Calculated properties

When orthorhombic PtBa₂O₃ (Imm2, orthorhombic) is calculated with DFT-r2SCAN, the computed E_gap is 0.63 eV.

When monoclinic Bi₂P₄O₁₃ (C2/c, monoclinic) is calculated with DFT-HSE06, the computed E_gap is 6.39 eV.

We ran DD-RSH-CAM on orthorhombic NaSi₂N₃ (Cmc2₁, orthorhombic) and found that its computed E_gap is 6.78 eV.

We ran DD-r2SCANH with spin-orbit coupling on tetragonal CdMgTe₂ (P4̄m2, tetragonal) and found that its computed E_gap is 2.60 eV.

We ran HSE06+D3 on monoclinic In₁₂ScY₁₁S₃₆ (Pm, monoclinic) and found that its computed E_gap is 3.02 eV.

When trigonal Ga₄K₂O₇ (P3̄1m, trigonal) is calculated with an optimally tuned hybrid with spin-orbit coupling, the computed E_gap is 6.10 eV.

We ran evGW0 on monoclinic GeSeS (P2₁/c, monoclinic) and found that its computed E_gap is 3.61 eV.

We ran DFT-HSE06 on tetragonal Zn₄SeS₃ (I4̄2m, tetragonal) and found that its computed E_gap is 3.00 eV.

We ran DD-RSH-CAM with spin-orbit coupling on hexagonal CaSrP₂ (P6̄2m, hexagonal) and found that its computed E_gap is 1.34 eV.

Experiment gives NbO2 (I41/a) a band gap of 0.88 eV. When monoclinic NbO₂ (P2₁/c, monoclinic) is calculated with DFT-HSE06, the computed E_gap is 1.24 eV.

We ran DFT-r2SCAN on monoclinic CeTeO₅ (C2/c, monoclinic) and found that its computed E_gap is 1.62 eV.

We ran DFT-HSE06 on Tb2Zr2O7 (Fd-3m) (remark: 4f levels left out) and found that its computed E_gap is 4.43 eV.

As measured, ZnSe0.5Te0.5 (alloy, F-43m) has a band gap of 2.12 eV. When Zn2TeSe (R3m) is calculated with DFT-HSE06, the computed E_gap is 1.55 eV.

We ran DFT-r2SCAN on NiRh2O4 (I41/amd) and found that its computed E_gap is 0.55 eV.

When monoclinic Ba₂GeP₂ (P2₁/c, monoclinic) is calculated with G0W0 with spin-orbit coupling, the computed E_gap is 1.09 eV.

We ran DFT-r2SCAN on LuIn3Al8P12 (P1) and found that its computed E_gap is 1.98 eV.

We ran DFT-HSE06 on monoclinic WSrN₃ (C2/c, monoclinic) and found that its computed E_gap is 2.12 eV.

When triclinic Y₂Ge₃ (P1̄, triclinic) is calculated with DFT-r2SCAN, the computed E_gap is 0.00 eV.

We ran DFT-HSE06 on monoclinic Sc₂Si₂O₇ (P2₁/c, monoclinic) and found that its computed E_gap is 6.69 eV.

Experiment gives In2CdTe4 (I-4) a band gap of 1.27 eV (optical absorption). We ran G0W0 with spin-orbit coupling on defect chalcopyrite In₂CdTe₄ and found that its computed E_gap is 1.60 eV.

We ran DFT-HSE06 on Ra2As2O7 (P-1) and found that its computed E_gap is 5.33 eV.

We ran DFT-HSE06 on BaHf4N6 (C2/m) and found that its computed E_gap is 2.27 eV.

In experiments on CoAs3 (Im-3), the band gap is 0.18 eV (skutterudite, polycrystal, hot-pressed, thermal gap from resistivity). We ran DFT-HSE06 on skutterudite CoAs3 (Im-3) and found that its computed E_gap is 0.61 eV.

When SrGaGeH (P3m1) is calculated with DFT-r2SCAN, the computed E_gap is 0.84 eV.

When monoclinic Ba₂SiSe₄ (P2₁/m, monoclinic) (start: r²SCAN) is calculated with GW (G₀W₀@r2SCAN), the computed E_gap is 3.98 eV.

We ran r2SCANh on triclinic Ta₈Zn₁₅HgN₂₄ (P1, triclinic) and found that its computed E_gap is 3.22 eV.

When K3GeTe3 (C2/c) is calculated with an optimally tuned hybrid with spin-orbit coupling, the computed E_gap is 2.48 eV.

In the lab, GaPO4 (P3121) shows a band gap of 7.1 eV. When α-GaPO₄ is calculated with DFT-HSE06, the computed E_gap is 6.66 eV.

When KBi2CuS4 (Cmc21) is calculated with DFT-HSE06, the computed E_gap is 1.50 eV.

When monoclinic W₁₈FeZn₁₇N₃₆ (C2/m, monoclinic) is calculated with DFT-HSE06, the computed E_gap is 0.97 eV.

We ran DFT-HSE06 on K3AgF6 (P21/c) and found that its computed E_gap is 2.96 eV.

When Pb2ZrS4 (Pbam) is calculated with G0W0 with spin-orbit coupling, the computed E_gap is 1.66 eV.